crystal  space group  case  functional  remark  result  measured
Hf1 Mg1 Pd2  Fm-3m, cubic  Zr-for-Hf substitution, site fraction 1/8  PET-OMat-S (machine-learned potential)  -  substitution energy E_sub 0.0 eV  -
Cs2 Pb2 S1 Te2  C2/m, monoclinic  neutral Pb vacancy, 28-atom cell, μ_i = μ_i(pure element)  r2SCAN+rVV10  doubtful: it relaxed to a cell whose proportions differ from the given one's by over 8%  defect formation enthalpy ΔH_f 1.1 eV  -
Cs2NaNbOF5  I4mm  Ta substituting for Nb, 1 in 4  DFT (PBEsol)  -  electronic density of states near the Fermi level (within about 0.4 eV) 0.295 states/eV per atom  -
wurtz-stannite Cu₂CdSiS₄  -  I-for-S substitution (site 1 of 3), site fraction 1/16  DFT (r2SCAN)  -  calculated maximum bandgap in the neighbourhood of the Fermi energy 1.171 eV; calculated energy separation between the highest filled and lowest empty states 0.000 eV  undoped Cu2CdSiS4 (orthorhombic, Pmn21): band gap = 2.45 eV
(100)-oriented Ca1 Ge1 Pd2 Si1 surface  I4mm, tetragonal  t_film = 4.2 Å  HSEsol+SOC  -  calculated bandgap energy 0.0 eV  -
FrTlCl3  -  (110) film, about 8 Å thick, with F for the outermost Cl  DFT (PBEsol)  -  nearest-neighbor distance averaged over all atoms 2.602 Å; distance between the outermost atomic planes 5.154 Å; d_NN between a substituted site and the rest of the film 2.157 Å  -
Ca1 P1 Pt1  Pmc2₁, orthorhombic  neutral Pt vacancy (site 1 of 2), 24-atom supercell  hybrid DFT (HSE06)  -  calculated energy separation between the highest filled and lowest empty states 0.070 eV  -
(010)-oriented Cd3 S2 Te1 surface  Imm2, orthorhombic  t_film = 12.8 Å  DFT-LDA  -  electron affinity (EA) 4.6 eV  -
Ag5 Mg1 Pd6  C2/m, monoclinic  neutral Pd vacancy (next to 7 Ag, 1 Mg and 4 Pd), 36-atom cell, μ_i = μ_i(pure element)  r2SCAN+D3(BJ)  -  defect formation enthalpy ΔH_f 1.3 eV  -
(010)-oriented Ca1 O2 surface  C2/c, monoclinic  t_film = 7.1 Å  TM  doubtful: the result may have an error that comes from the set-up or the analysis  electron affinity (EA) 2.7 eV  -
Mg3 S2 Se5 Zn4  R3m, rhombohedral  neutral Zn vacancy (site 3 of 4), 42-atom cell, μ_i = μ_i(pure element)  DFT-LDA  doubtful: it includes the strain energy of another functional's geometry  defect formation enthalpy ΔH_f 3.8 eV  -
orthorhombic SrHfO₃  Pnma, orthorhombic  Mg-for-Hf substitution, site fraction 1/8  DFT (r2SCAN)  -  a-axis lattice constant 5.774 Å; lattice parameter b 8.158 Å; c-axis lattice parameter 5.766 Å; doped-site bond distance d_avg, averaged over the 6 nearest neighbours 2.082 Å; ΔV/V (per-atom volumes) -0.537 %  -
O4 Sr1 Te1  C2/c, monoclinic  neutral Sr on the Te site, 24-atom supercell  AM05  -  calculated energy separation between the highest filled and lowest empty states 0.000 eV  -
Li2 O7 Ti3  P2₁/m, monoclinic  -  DFT (PBEsol)  -  calculated maximum bandgap in the neighbourhood of the Fermi energy 3.139 eV; calculated energy separation between the highest filled and lowest empty states 3.139 eV  -
Ag1 Cu4 Tb1  F-43m, cubic  Pt-for-Ag substitution, site fraction 1/4  DFT (PBEsol)  -  a-axis lattice constant 7.003 Å; doped-site bond distance d_avg, averaged over the 16 nearest neighbours 2.919 Å; ΔV/V (per-atom volumes) -0.945 %  -
Ba1 Cu2 Rh1  R3m, rhombohedral  -  DFT (PBEsol)  doubtful: the average over energy may be far from the value at the Fermi level itself, and can even change the other way  electronic density of states near the Fermi level (within about 0.4 eV) 0.576 states/eV per atom  -
FeTi2Si2  P4/mbm  -  BEEF-vdW  -  electronic density of states near the Fermi level (within about 0.2 eV) 0.610 states/eV per atom; electron spin polarization in an energy window around E_F -0.08 %; largest atomic spin magnetic moment 1.623 Bohr magnetons  -
As1 Bi5 Pd6 Sb2  P1, triclinic  large pair separation  MS-B86bl  -  electronic density of states near the Fermi level (within about 0.4 eV) 0.455 states/eV per atom  -
B2 Cu2 S3 Se1  C2, monoclinic  Hg-for-Cu substitution, site fraction 1/8  optPBE-vdW  -  calculated maximum bandgap in the neighbourhood of the Fermi energy 1.050 eV; calculated energy separation between the highest filled and lowest empty states 0.000 eV  -
Fe2Pt2Ni5  C2/m  (001) surface, 6.2 Å film  DFT (r2SCAN)  -  electronic density of states near the Fermi level (within about 0.2 eV) 0.889 states/eV per atom; electron spin polarization in an energy window around E_F -69.12 %; largest atomic spin magnetic moment 3.269 Bohr magnetons  -
Li2NiO2  -  (0001) film, about 10 Å thick, with Na for the outermost Li  PBEsol+DMFT  -  maximum dynamically screened moment of a d shell in the paramagnetic state 1.861 Bohr magnetons; maximum equal-time d-shell moment 1.897 Bohr magnetons  -
Al2 Mo1 W5  P-4m2, tetragonal  neutral Al vacancy, 32-atom cell, μ_i = μ_i(pure element)  hybrid DFT (HSE06)  doubtful: it includes the strain energy of another functional's geometry  defect formation enthalpy ΔH_f 4.1 eV  -
Ge3 Ni2 Zr2  Cmcm, orthorhombic  -  DFT (PBEsol)  -  B_0 155 GPa  -
Ru1 Ti1 Zn1  I4mm, tetragonal  neutral Zn on the Ru site, 27-atom cell, μ_i = μ_i(pure element)  DFT (r2SCAN)  -  defect formation enthalpy ΔH_f 1.7 eV  -
D019 Fe3Ga  P63/mmc  Pt substituting for Ga, 1 in 6  hybrid DFT (HSE06)  -  electronic density of states near the Fermi level (within about 0.4 eV) 0.407 states/eV per atom; electron spin polarization in an energy window around E_F -47.53 %; net magnetic moment of the simulation cell (spin only) 49.56 Bohr magnetons; largest atomic spin magnetic moment 2.962 Bohr magnetons  -
Rb5CuBiSb  R3m  -  r2SCAN0  doubtful: it includes the strain energy of another functional's geometry  formation energy referenced to the R-3m phases of Rb₅CuSb₂ and Rb₅CuBi₂ 0.475 meV per atom  -
Ag1 K2 Sb1  Cmcm, orthorhombic  -  DFT-LDA  -  calculated bandgap energy 1.1 eV  -
orthorhombic LaTiO3  Pnma  -  optPBE-vdW  -  calculated bandgap energy 0.0 eV  band gap = 0.2 eV (300 K, optical conductivity)
(10-11)-oriented Al3 Ga2 surface  R-3m, rhombohedral  t_film = 7.5 Å  r2SCAN+SOC  doubtful: it includes the strain energy of another functional's geometry  surface formation energy 0.7 J/m2  -
(11-20)-oriented Lu1 O6 Sc1 Y2 surface  P-6m2, hexagonal  t_film = 3.6 Å  hybrid DFT (HSE06)  -  VBM depth below vacuum 6.3 eV  -
Ti2Te3Se3  Pm  -  r2SCAN+D3(BJ)  -  electronic density of states near the Fermi level (within about 0.4 eV) 0.253 states/eV per atom; formation energy referenced to the P21/m phases of TiSe₃ and TiTe₃ 7.765 meV per atom  -
Ga2 Hg1 Se3 Te1  P1, triclinic  neutral Ga vacancy (site 2 of 2), 35-atom supercell  DFT-LDA  -  net magnetic moment of the simulation cell (spin only) 1 Bohr magnetons; largest atomic spin magnetic moment 0.448 Bohr magnetons  -